{"compound": "tetragonal Mg₂YCo₂", "space_group": "I4/mmm", "method": "r²SCAN", "remark": "without LO-TO splitting", "highest optical phonon frequency at Γ [cm-1]": 323}
{"compound": "orthorhombic B₄PAsSb₂", "space_group": "Amm2", "method": "B3LYP", "calculated lowest direct bandgap [eV]": 2.029}
{"compound": "TaMoN", "space_group": "P4/nmm", "experiment": "volume = 12.34 Å³/atom (diffraction)", "method": "SevenNet-0 (machine-learned potential)", "mean atomic volume [Å³/atom]": 12.6}
{"compound": "rhombohedral TeSeO₆", "space_group": "R-3", "system": "1:1 superlattice", "method": "r²SCAN", "mass density [g/cc]": 6.020, "mean nearest-neighbour distance [angstrom]": 1.814, "unit-cell parameter a [angstrom]": 4.784, "c-axis lattice parameter [angstrom]": 12.63, "average distance from Te to its 6 nearest neighbors [angstrom]": 1.928, "average distance from Se to its 6 nearest neighbors [angstrom]": 1.798}
{"compound": "SrMg2F6", "space_group": "P-31m", "method": "GW (G0W0@HSE06)", "calculated lowest direct bandgap [eV]": 12.03}
{"compound": "ZrNiCuAl", "space_group": "P-6m2", "method": "HISS", "calculated band gap [eV]": 0.00}
{"compound": "orthorhombic YPb₂", "space_group": "Cmcm", "method": "HSE", "average DOS within approximately ±0.2 eV of the Fermi level [states/eV per atom]": 0.457}
{"compound": "hexagonal Ti₃Mo₃Ge₂Si", "space_group": "P-62m", "method": "HSE", "elastic constant C33 [GPa]": 289.2, "elastic constant C44 [GPa]": 87.35, "Poisson's ratio (Voigt–Reuss–Hill average)": 0.314, "longitudinal sound velocity vl (polycrystalline) [km s⁻¹]": 6.432, "transverse sound velocity vt of the polycrystalline aggregate [km s⁻¹]": 3.350, "θD from the mean sound velocity [K]": 450.2}
{"compound": "triclinic LiTaO₃", "space_group": "P-1", "experiment": "LiTaO3 (R3c): electronic permittivity = 4.73 (single crystal, at 500 nm, in the basal plane, square of index near 500 nm, not long-wavelength limit), refractive index = 2.18", "method": "r2SCAN+D3(BJ)", "orientationally averaged electronic relative permittivity εr,∞": 3.647, "isotropically averaged refractive index n(λ → ∞)": 1.910}
{"compound": "rock-salt MgSe", "space_group": "Fm-3m", "system": "-3% uniaxial strain along [111]", "method": "GGA-PBEsol", "mean atomic volume [Å³/atom]": 19.9}
{"compound": "cubic ScAgCuAl", "space_group": "F-43m", "method": "PET-MAD-S 1.6 (machine-learned potential)", "Hill-averaged shear modulus GH [GPa]": 38.46, "Young's modulus (Voigt–Reuss–Hill average) [GPa]": 101.3, "elastic constant C11 [GPa]": 126.3, "elastic constant C12 [GPa]": 75.32, "elastic constant C44 [GPa]": 50.71, "Poisson's ratio (Voigt–Reuss–Hill average)": 0.317}
{"compound": "trigonal Ni₂Sn₃", "space_group": "P-3m1", "method": "MACE-MPA-0 (machine-learned potential)", "mean atomic volume [Å³/atom]": 19.4}
{"compound": "orthorhombic Hf₂ZrVN₄", "space_group": "Pmmm", "method": "r2SCAN+D3(BJ)", "average DOS within approximately ±0.2 eV of the Fermi level [states/eV per atom]": 0.268, "spin polarization near EF [%]": -5.58, "largest local spin magnetic moment μ_spin [μ_B]": 1.931}
{"compound": "orthorhombic WRh", "space_group": "Pmma", "system": "ε_biax = -1.2% in the (010) plane", "method": "MN15-L", "average DOS within approximately ±0.2 eV of the Fermi level [states/eV per atom]": 0.696, "avg. Fermi velocity vF [10⁵ m/s]": 5.479}
{"compound": "rhombohedral CdAt₂", "space_group": "R-3m", "method": "AM05", "conduction-band effective mass [m0]": 0.13}
{"compound": "rhombohedral NiPt₃Au₄", "space_group": "R-3m", "method": "MACE-MPA-0 (machine-learned potential)", "mean atomic volume [Å³/atom]": 16.3}